compound & symmetry & system & method & result & experiment \\
\hline
ilmenite-type MgSiO$_{3}$ & - & - & r2SCAN+rVV10 & isotropic shear modulus 137 GPa; isotropic Young's modulus 338 GPa; isotropic Poisson's ratio 0.239; elastic constant C11 470 GPa; elastic constant C12 154 GPa; elastic constant C13 84.9 GPa & shear modulus 132 GPa (single crystal, Brillouin spectroscopy at room conditions), Poisson's ratio 0.24 (akimotoite), C11 472 GPa (ilmenite, single crystal), C12 168 GPa (ilmenite structure, 298 K), C13 70 GPa (ilmenite, single crystal); MgSiO3 (phase not stated): Young's modulus 90 GPa (ceramic) \\
CaFe2O4-type In$_{2}$SrO$_{4}$ & - & - & PBEsol & computed band gap 1.96 eV & optical gap 3.8 eV (from a Tauc plot, at an unstated temperature, by diffuse reflectance, on a powder) \\
SnNiZr half-Heusler & - & - & HSE06 & bulk modulus 134 GPa & - \\
IrSe$_{2}$ & Pnma & - & B3LYP & computed band gap 1.00 eV & optical gap 1.0 eV (orthorhombic, polycrystal, p-type, approximate value) \\
L21 SnMnCo$_{2}$ & - & - & r2SCAN & net moment 1.30 μB/atom & saturation moment per atom 1.27 μB \\
LaPdBi & F-43m & - & RPBE & energy of formation -0.98 eV/atom & - \\
VCsO$_{3}$ & Pbcm & on the r2SCAN structure & HSE06 & computed band gap 4.70 eV & optical gap 3.37 eV (powder, indirect, Tauc plot) \\
huntite-type YAl$_{3}$B$_{4}$O$_{12}$ & - & - & r2SCANh & volume 8.9 Å³/atom & volume 9.02 Å³/atom (diffraction) \\
Ni$_{12}$LaB$_{6}$ & Cmc2$_{1}$ & - & r2SCAN0 & spin moment of Ni 0.70 μB & - \\
CuAl2-type Mn$_{2}$B & - & - & MACE-MPA-0 (a learned potential that was trained on PBE), at its own relaxed structure and not DFT's & energy of formation -0.40 eV/atom & formation enthalpy -91.6 kJ/mol (tetragonal, 298 K) \\
cubic CdF$_{2}$ & - & - & revTPSS & bulk modulus 102 GPa & bulk modulus 105.4 GPa (adiabatic) \\
alpha-Sn & Fd-3m & - & optB88-vdW & bulk modulus 37 GPa & bulk modulus 42.6 GPa (α (diamond cubic)) \\